HSE06 hybrid DFT gives monoclinic Ga3Al2Bi3Sb2 in C2 ((001) plane strained biaxially by +2.4%, remaining dimensions unchanged) a calculated band gap of 0.00 eV. HSE06 hybrid DFT predicts that tetragonal ordered Mg0.5Zn0.5La2 in P4/mmm has a calculated band gap of 0.00 eV. r2SCAN meta-GGA predicts that monoclinic ordered Hf0.75Ti0.25S2 in C2/m has a calculated band gap of 0.46 eV. HSE12s predicts that tetragonal Ni2B (dinickel boride) in I4/mcm (external pressure of 8 GPa) has a calculated band gap of 0.00 eV. In experiments on Ni2B (I4/mcm) at ambient pressure, the band gap is 0 eV (metallic, no gap). DFT (PBEsol) predicts that rhombohedral SrPd3PtAg in R3m has a calculated band gap of 0.00 eV. RS-DDH gives rhombohedral Cu2SnCl6 in R3 (+3% (0001) biaxial strain) a calculated band gap of 2.53 eV. DSH predicts that CsLiZnO2 in I-4m2 has a calculated band gap of 5.74 eV. HSE06 hybrid DFT predicts that ZnInAlSeS3 in P1 has a calculated band gap of 2.97 eV. HSE12s gives hexagonal WPt5 in P-62m (external pressure of 3 GPa) a calculated band gap of 0.00 eV. r²SCAN+rVV10 predicts that CsK3Pb4O6 in R3 has a calculated band gap of 2.01 eV. HSE06 hybrid DFT predicts that tetragonal TiPdAl5 in P4/mmm has a calculated band gap of 0.00 eV. HSE06 hybrid DFT predicts that trigonal In4Ga2P5As in P3m1 has a calculated band gap of 0.87 eV. HSE06 hybrid DFT predicts that SrB2Se4 in Cccm (on the lattice of SrB2S4) has a calculated band gap of 2.23 eV. optB88-vdW gives VRuRhZn in F-43m a calculated band gap of 0.00 eV. HSE06 hybrid DFT predicts that LiNbO3-type ZnSnO3 in R3c (+4.5% uniaxial strain along [1-100], other dimensions held) has a calculated band gap of 2.72 eV. Experimentally, unstrained ZnSnO3 (R3c) has a band gap of 3.4 eV. HISS predicts that hexagonal ordered Na0.5Li0.5O in P-6m2 has a calculated band gap of 5.14 eV. r²SCAN+D4 gives tetragonal BiTeO in I4/mmm (constrained to the BiSeO lattice) a calculated band gap of 0.00 eV. HSE06 hybrid DFT predicts that tetragonal LuSbO4 in I4_1/a has a calculated band gap of 4.32 eV. evGW0@r²SCAN gives monoclinic ordered BCl1.5I1.5 in Pm a calculated band gap of 6.16 eV. DFT (PBEsol) predicts that hexagonal MgCuLa in P-62m has a calculated band gap of 0.00 eV. HISS gives tetragonal BaScPt2Zn in I-4m2 a calculated band gap of 0.00 eV. HSE06 hybrid DFT predicts that GaAl4PSb4 in R3m (+2% biaxial strain in the (0001) plane) has a calculated band gap of 0.70 eV. mBEEF predicts that HfMoS3Te in P3m1 (at 2 GPa) has a calculated band gap of 0.00 eV. DFT (PBEsol) gives rhombohedral TiSiC2 in R3m (external pressure of 3 GPa) a calculated band gap of 1.23 eV. HSE06 hybrid DFT predicts that EuAg2Si2 in I4/mmm has a calculated band gap of 0.00 eV. HSE12s predicts that MgBi2O6 in P-31m has a calculated band gap of 2.04 eV. Experimentally, MgBi2O6 (P42/mnm) has an optical gap of 1.8 eV (at an unstated temperature, on a degenerate n-type polycrystal). PBEsol+D3 predicts that AgZn2I5 in P1 (at 4.5 GPa) has a calculated band gap of 1.94 eV. HSE06 hybrid DFT gives tetragonal SrZn2AgGa in I4mm (constrained to the SrZn2InGa lattice) a calculated band gap of 0.00 eV. HSE06 hybrid DFT gives triclinic Zn3CdSSe2Te in P1 (+0.8% axial strain in the [001] direction) a calculated band gap of 1.98 eV. HSE06 hybrid DFT gives wurtzite cadmium monosulfide a calculated band gap of 1.99 eV. When it is measured, the band gap is 2.5 eV. revTPSS predicts that tetragonal RuRhPt4Al6 in I4/mmm has a calculated band gap of 0.00 eV. MS-B86bl predicts that hexagonal ScCu2Sn3 in P6/mmm has a calculated band gap of 0.00 eV.